- Pb2SnAs2S6 (P-3, no. 147): r²SCAN+rVV10 volume per atom 26 A^3/atom
- Na2PmBiS4 (P2/m, no. 10): r2SCAN meta-GGA volume per atom 24 A^3/atom
- Mn3Ni12Ge (P4/mmm, no. 123): r2SCAN meta-GGA volume per atom 11 A^3/atom
- TlCuBr5 (C2/c, no. 15): r²SCAN+U+rVV10 volume per atom 32 A^3/atom
- Rb3GaCr2Cl9 (P-3m1, no. 164): r²SCAN+U+rVV10 volume per atom 25 A^3/atom
- HfPd2Si2 (I4/mmm, no. 139): r2SCAN meta-GGA volume per atom 16 A^3/atom
- La5As2O10Cl (C2/m, no. 12): r2SCAN meta-GGA volume per atom 17 A^3/atom
- CuC2O2N2H10Cl2 (P-1, no. 2): r²SCAN+rVV10 volume per atom 9 A^3/atom; vs experimental value: volume = 9.59 Å³/atom (150 K, diffraction)
- RaSrAs6 (Cm, no. 8): r²SCAN+rVV10 volume per atom 27 A^3/atom
- Na2CrTi2S6 (C2/m): r2SCAN meta-GGA volume per atom 20 A^3/atom
- La2AgGa (P4/mmm): r2SCAN meta-GGA volume per atom 27 A^3/atom
- CaPdCd (Pnma, no. 62): r2SCAN meta-GGA volume per atom 22 A^3/atom
- Pt3Ag2 (P-3m1, no. 164): r2SCAN meta-GGA volume per atom 16 A^3/atom
- Pr2PuN4 (Pbam): r2SCAN meta-GGA volume per atom 16 A^3/atom
- CsHgBr2 (I-42m, no. 121): r²SCAN+rVV10 volume per atom 37 A^3/atom
- Cr5As (C2/m, no. 12): r2SCAN meta-GGA volume per atom 14 A^3/atom